First-principles data

Crystal, Symmetry, Case, Theory, Remark, Result, lab value
(10-10)-oriented hafnium(III) nitride surface, P6_3/mmc, 8.1 Å film, PW91, -, E_vac − EF 3.14 eV, HfN (Fm-3m): work function = 3.7 eV
Cd3SeTe2, P3m1, -, LDA, -, mean atomic volume 30.6 Å^3/atom, -
NbSTe, P-6m2, -, vdW-DF2, doubtful, density of states within about 0.4 eV of the Fermi energy 0.852 states/eV per atom, -
LiAuSn, P63/mmc, "(11-20) surface, 7.1 Å film", SevenNet-l3i5 (machine-learned potential), -, surface energy γ 0.46 J/m², -
ordered W0.25Mo0.75S2, Pmm2, "neutral sulfur on the molybdenum site (site 3 of 3), 24-atom cell, from the pure elements", SevenNet-0+D3(BJ) (machine-learned potential), -, E_form 5.03 eV, -
PbSO3, Pnma, "(001) surface, 10.2 Å film", PBEsol, -, electron affinity χ 2.60 eV, -
3R-tungsten(IV) sulfide, R3m, "sheet, 3 layers", LDA, doubtful, ionization potential 5.07 eV, "WS2 (R3m): ionisation energy = 5.74 eV (film, 1 layer)"
(010)-oriented Ta2TiVC4 surface, C2/m, 4.6 Å film, PBEsol, -, mean distance to the closest neighbouring atom 2.087 Å; slab thickness between the outermost nuclei 3.166 Å; shortest nearest-neighbor distance 1.991 Å, -
(100)-oriented ordered AgBr0.5I0.5 surface, C2/m, 12.8 Å film, PBE, "doubtful: the cells may differ in a second way, such as a distortion that only some of them made, so their differences needn't come from the stated change", electron affinity χ 4.28 eV, -
In2AlPAs2, Imm2, -, r²SCAN, -, conduction-band effective mass 0.08 m0, -
(001)-oriented lutetium orthotantalate surface, P2/c, 5.2 Å film, PBE, -, mean distance to the closest neighbouring atom 1.920 Å; slab thickness between the outermost nuclei 4.442 Å; shortest nearest-neighbor distance 1.830 Å, -
PbSnO2, P4mm, "sheet, 2 layers", LDA, -, energy of cleavage 0.73 J/m², -
Al6As3SbP2, Cm, -, PBEsol, -, calculated minimum vertical band gap 1.125 eV, -
MoSeTe, R3m, "sheet, 3 layers", HSE06@PBE, doubtful, electron affinity χ 5.02 eV, -
As, Cmce, "sheet, 4 layers", PBE+D3(BJ), -, energy of cleavage 0.67 J/m², -
SnPbSSe, -, sheet, PBEsol, -, mean distance to the closest neighbouring atom 2.676 Å; height difference Δz between the highest and lowest atoms 2.816 Å; unit cell dimension a 5.977 Å; b-axis lattice constant 5.977 Å; mean Sn–neighbor distance (3 nearest neighbors) 2.743 Å; mean Pb–neighbor distance (3 nearest neighbors) 2.870 Å, -
4Hb-tantalum(IV) selenide, -, "sheet, 5 layers", LDA, -, E_vac − EF 4.99 eV, -
ordered InSe0.5S0.5, -, "neutral indium on the selenium site in a sheet, 36-atom cell", HSEsol, "doubtful: differences from other cells or methods may come from unequal k-meshes, smearings or other settings", total spin magnetic moment of the cell 1 Bohr magnetons; max. atomic spin moment ms 0.086 Bohr magnetons, -
Ga5AlAs6, P3m1, "Si substituting for Ga (site 3 of 5), 1 in 20", PBEsol, -, ΔE_sub 1.09 eV, -
(11-20)-oriented ordered Hg0.5Zn0.5Te surface, R3m, 6.7 Å film, PBE+D3, -, ionization potential 5.02 eV, -
(11-20)-oriented calcium zirconium trioxide surface, P3m1, 7.1 Å film, PBEsol, doubtful: it includes the strain energy of another functional's geometry, surface energy γ 0.95 J/m², -
ZrSnSSe3, Cm, "sheet, 2 layers", r2SCAN+rVV10, doubtful, electron affinity χ 5.40 eV, -
(11-20)-oriented Hf2Ti2C3N surface, R-3m, 7.9 Å film, LDA, -, density of states within about 0.2 eV of the Fermi energy 0.304 states/eV per atom, -
Ni4ZnCdO8, I-4, -, PBEsol, -, net magnetic moment μ 0.28 μB/atom, -
NbRu2Ir, P4/mmm, -, PBEsol, -, unit cell dimension a 3.863 Å; c-axis length 3.854 Å, -
(11-20)-oriented BaCd2CTe surface, P3m1, 6.6 Å film, PBEsol, -, electron affinity χ 3.49 eV, -
Ga5BP6, P3m1, "silicon atom occupying a phosphorus lattice site (site 3 of 6), 1 in 18", r²SCAN, -, unit cell dimension a 3.737 Å; c-axis length 18.73 Å; mean dopant–neighbour distance over the 4 closest atoms 2.343 Å; volume change per atom 0.311 %, -
GeSi2N4, P2_1/m, "neutral nitrogen interstitial, 28-atom cell", r²SCAN, doubtful, calculated largest spacing between adjacent energy levels near the Fermi level 1.912 eV, -
WReO6, P4/mmm, "chlorine atom occupying an oxygen lattice site (next to 2 W), 16.7% Cl", PBEsol, -, unit cell dimension a 5.296 Å; c-axis length 4.697 Å; mean dopant–neighbour distance over the 2 closest atoms 2.348 Å; volume change per atom 21.25 %, -
(010)-oriented Sr2PdZnSi6 surface, Cm, 6.6 Å film, PBE, -, surface energy γ 0.70 J/m², -
In3P2Sb, P3m1, "neutral phosphorus interstitial, under +2% of biaxial strain in the (0001) plane ({111} on the underlying cubic axes), 24-atom cell, from the pure elements", PET-OMat-S (machine-learned potential), -, E_form 1.72 eV, -
Cu2CdSnTe4, I-42m, "neutral Cd vacancy, 32-atom cell, from the pure elements", WC, -, E_form 1.27 eV, -